Calculated properties

Formula & Symmetry & System & Theory & Remark & Result & lab value \\
\hline
Sr3Ag8Sn & Cm & - & r2SCAN+SOC & - & D(E) averaged from about 0.4 eV below to about 0.4 eV above E$_{F}$ 0.390 states/eV per atom & - \\
Mg$_{4}$RhGa & No. 140 & neutral gallium vacancy, 24-atom cell, μ$_{i}$ = μ$_{i}$(pure element) & GGA-PBEsol & - & defect formation energy 1.6 eV & - \\
NaMnSi2O6 & C2/c & - & GGA-PBEsol & - & highest spin moment of any atom 3.317 Bohr magnetons & - \\
Sr$_{4}$SbBr$_{5}$ (010) surface & No. 12 & 4.6 Å slab & HISS & - & electron affinity 2.3 eV & - \\
Fe2PdNi & I4/mmm & (100) surface, 5.4 Å film & HSEsol & doubtful: the cells may be in different spin or electronic states, so their differences needn't come from the stated change & E$_{vac}$ − E$_{F}$ 4.4 eV & - \\
TiCuNiAl & F-43m & - & PBEsol+DMFT & - & maximum dynamically screened moment of a d shell in the paramagnetic state 0.106 Bohr magnetons; largest instantaneous d-shell magnetic moment 1.636 Bohr magnetons; quasiparticle mass enhancement 1.199 & - \\
Hf$_{6}$IrSb$_{2}$ & No. 157 & indium dopant on an antimony site, substituted fraction x = 1/6 & HSE & - & substitution energy 1.5 eV & - \\
L1₁-ordered PtCu & - & chromium dopant on a copper site, substituted fraction x = 1/16 & HSE & - & D(E) averaged from about 0.4 eV below to about 0.4 eV above E$_{F}$ 0.383 states/eV per atom; spin polarization ratio near the Fermi energy 9.14 %; highest spin moment of any atom 3.555 Bohr magnetons & - \\
Y$_{5}$CuGa$_{4}$ (101) surface & No. 123 & 6.8 Å slab & r2SCAN+SOC & - & D(E) averaged from about 0.2 eV below to about 0.2 eV above E$_{F}$ 0.680 states/eV per atom & - \\
CsTlF$_{2}$ (001) surface & No. 12 & 10.8 Å slab & r2SCAN+D4 & doubtful: it includes the strain energy of another functional's geometry & surface formation energy 0.4 J/m^2 & - \\
Ti3WRu2 & P4/mmm & (110) surface, 8.7 Å film & r2SCAN+SOC & doubtful: it includes the strain energy of another functional's geometry & surface formation energy 2.8 J/m^2 & - \\
Ga2TeSe & P-1 & - & mBEEF & - & calculated largest gap near E$_{F}$ 0.720 eV; calculated HOMO-LUMO energy gap ΔE$_{HL}$ 0.720 eV & GaTe0.5Se0.5 (alloy, monoclinic, C2/m): band gap 1.8 eV (nanostructure, photoluminescence) \\